DFT results

FeOCl (Imma) by r²SCAN+rVV10 -> largest atomic moment 3.60 μB, magnetisation 0.00 T, lead of parallel spins over the best other order -274.5 meV per magnetic atom
Mn<sub>2</sub>Fe<sub>2</sub>Se<sub>5</sub> (I-4) by r²SCAN -> largest atomic moment 3.81 μB, magnetisation 0.00 T
EuPO3F (P21/m) by r²SCAN+rVV10 (remark: the magnetic order is undecided) -> largest atomic moment 6.81 μB, magnetisation 1.06 T, lead of parallel spins over the best other order 0.0 meV per magnetic atom
K<sub>2</sub>CeGa<sub>6</sub> (R-3m) by r²SCAN -> largest atomic moment 1.10 μB, size of the spin polarisation at Fermi level 0.0 %
CsFeO2 (Fd-3m) by HSE -> largest atomic moment 3.69 μB, magnetisation 0.00 T, lead of parallel spins over the best other order -378 meV per magnetic atom; vs experiment: CsFeO2 (Pbca): ordered moment 3.9 μB (for Fe, neutron powder diffraction)
Eu2(SO4)F2 (C2/c) by r²SCAN+rVV10 (remark: the magnetic order is undecided) -> largest atomic moment 6.75 μB, magnetisation 1.34 T, lead of parallel spins over the best other order 0.0 meV per magnetic atom
RbMnO2 (P21/m) by r²SCAN+U+rVV10 -> largest atomic moment 3.26 μB, magnetisation 0.00 T, lead of parallel spins over the best other order -52 meV per magnetic atom
MnNi<sub>6</sub>BeTe (Amm2) by r²SCAN+rVV10 (remark: the magnetic order is undecided) -> largest atomic moment 3.56 μB, magnetisation 0.62 T, size of the spin polarisation at Fermi level 18 %, lead of parallel spins over the best other order 1 meV per magnetic atom
manganese carbodiimide (R-3m) by r²SCAN+rVV10 -> largest atomic moment 4.16 μB, magnetisation 0.00 T, lead of parallel spins over the best other order -70 meV per magnetic atom
Cs<sub>2</sub>CuFeCl<sub>6</sub> (Imm2) by r²SCAN -> largest atomic moment 3.85 μB, magnetisation 0.00 T, lead of parallel spins over the best other order -18 meV per magnetic atom
EuTl<sub>3</sub> (Pm-3m) by r²SCAN -> largest atomic moment 6.91 μB, magnetisation 0.00 T, size of the spin polarisation at Fermi level 0.0 %, lead of parallel spins over the best other order -9 meV per magnetic atom
YCr<sub>4</sub>Al<sub>8</sub> (I4/mmm) by GGA-PBE -> largest atomic moment 2.02 μB, magnetisation 0.00 T, size of the spin polarisation at Fermi level 0.0 %, lead of parallel spins over the best other order -76 meV per magnetic atom